First-principles data

1. orthorhombic intermetallic Nb$_2$V$_2$PdIn (space group No. 65), 1 + 1 superlattice: vdW-DF-cx calculated band gap 0.00 eV
2. orthorhombic calcium copper oxide CaCu$_2$O$_3$ (space group No. 59): r2SCAN meta-GGA calculated band gap 0.00 eV
3. CaIrO3-type MgGeO$_3$: evGW0@r²SCAN calculated band gap 5.53 eV [measured: MgGeO3 (Pbca): optical gap 5.68 eV (polycrystal, 295 K, diffuse reflectance)]
4. orthorhombic palladium nickel platinum silicide Pd$_2$NiPtSi$_2$ (space group No. 25), 3 + 3 superlattice: DFT (PBEsol) calculated band gap 0.00 eV
5. CuAl2-type In$_2$Ag: HSE06 hybrid DFT calculated band gap 0.00 eV [measured: band gap 0 eV (C16, a metal, no gap)]
6. TiSe (space group P-6m2): HSE06 hybrid DFT calculated band gap 0.00 eV
7. orthorhombic chromium zirconium tantalum carbide CrZrTaC$_3$ (space group No. 44): DFT (PBEsol) calculated band gap 0.00 eV
8. orthorhombic intermetallic Nb$_2$Al$_3$Pt$_3$ (space group No. 59), 2 + 2 superlattice: r²SCAN+SOC calculated band gap 0.00 eV
9. tetragonal intermetallic Li$_2$Cd$_2$Ag (space group No. 83), 1 + 1 superlattice: DFT (PBEsol) calculated band gap 0.00 eV
10. cubic intermetallic TiW (space group No. 221): HSE06 hybrid DFT calculated band gap 0.00 eV
11. LaRu2AsSi (space group I4mm): HSE06 hybrid DFT calculated band gap 0.00 eV
12. AlInGa2As4 (space group Pm), superlattice with a 1 + 1 repeat: DFT (PBEsol) calculated band gap 0.20 eV
13. orthorhombic SnGa$_2$Al$_2$Ca$_2$Ge (space group No. 65), 1 + 1 superlattice: r²SCAN+D3(BJ) calculated band gap 0.00 eV
14. TiNbPt2Si2 (space group P21/c), 2 + 2 superlattice: DFT (PBEsol) calculated band gap 0.00 eV
15. BSe, sheet: N12-SX calculated band gap 3.58 eV
16. monoclinic intermetallic Pd$_4$Al$_3$Ga$_3$ (space group No. 10), 1 + 1 superlattice: DFT (PBEsol) calculated band gap 0.00 eV
17. Hf3Zr3PtPd (space group R3), 1 + 1 superlattice: r2SCAN meta-GGA calculated band gap 0.00 eV
18. orthorhombic InCuSeS (space group No. 25), 1 + 1 superlattice: BEEF-vdW calculated band gap 0.00 eV [measured: InCuSeS (alloy, I-42d): band gap 1.2 eV]
19. MgCdZn2Se4 (space group Pmm2): DFT (PBEsol) calculated band gap 1.20 eV
20. orthorhombic intermetallic V$_2$RuPt (space group No. 47), 3 + 3 superlattice: DFT (PBEsol) calculated band gap 0.00 eV
21. tetragonal calcium copper bismuth antimonide Ca$_2$Cu$_2$BiSb (space group No. 115), 1 + 1 superlattice: WC calculated band gap 0.00 eV
22. rhombohedral ZrRb$_2$I$_3$Br$_3$ (space group No. 166), 2 + 2 superlattice: r2SCAN meta-GGA calculated band gap 2.24 eV
23. TaWRh4Ni2 (space group Cm), 2 + 2 superlattice: HSE06 hybrid DFT calculated band gap 0.00 eV
24. tetragonal intermetallic Cu$_2$PdAuSn$_2$ (space group No. 129), 2 + 2 superlattice: HSE06 hybrid DFT calculated band gap 0.00 eV